According to SCAN, Cd$_{4}$TeS$_{3}$ [P$\bar{4}$3m] has a calculated band gap of 1.05 eV.
Measurements on Au (Fm-3m) find a band gap of 0 eV (a metal, no gap). According to optB88-vdW, Au has a calculated band gap of 0.00 eV.
In the lab, HfNiSn (F-43m) shows a band gap of 0.49 eV (roughly, above 200 K, from the activation of conduction, on a single crystal). At the GW (G0W0 from PBE) level, half-Heusler HfNiSn (remark: doubtful: the step to a band edge, which was taken from another method's bands, may not hold here) shows a calculated band gap of 0.94 eV.
As measured, unstrained PbSe (halite, Fm-3m) has a band gap of 0.26 eV (298 K). At the PBEsol level, rocksalt PbSe (+4.5% uniaxial strain along [001], other dimensions held) shows a calculated band gap of 0.26 eV.
At the r²SCAN level, tetragonal SiS$_{2}$ [I$\bar{4}$2d] (-3% biaxial strain in the (001) plane) shows a calculated band gap of 3.36 eV.
At the HSE06@PBE level, hexagonal La2O2S [P-3m1] (+3% biaxial strain in the (0001) plane) shows a calculated band gap of 4.49 eV.
According to GLLB-SC, Be$_{2}$C [Fm$\bar{3}$m] (-0.8% biaxial strain in the (001) plane) has a calculated band gap of 1.93 eV.
At the GW (G0W0 from PBE) level, rock-salt BaTe [Fm-3m] (-2% biaxial strain in the (110) plane) shows a calculated band gap of 2.34 eV.
Experiment gives CuI (F-43m) a band gap of 2.95 eV (sphalerite, 298 K, direct). According to GLLB-SC, marshite (CuI) has a calculated band gap of 2.61 eV.
Experiment gives unstrained AgAlS2 (chalcopyrite, I-42d) a band gap of 3.13 eV. According to PBEsol, AgAlS$_{2}$ [P3m1] (+1.5% uniaxial strain along [0001], other dimensions held) has a calculated band gap of 1.62 eV.
At the HSE06@PBE level, Li$_{8}$Se$_{3}$O [Pm$\bar{3}$m] shows a calculated band gap of 3.34 eV.
In experiments on AlAs (F-43m) at ambient pressure, the band gap is 2.17 eV (indirect, approximate). According to GW (G0W0 from PBE), AlAs (at 2 GPa) has a calculated band gap of 1.99 eV.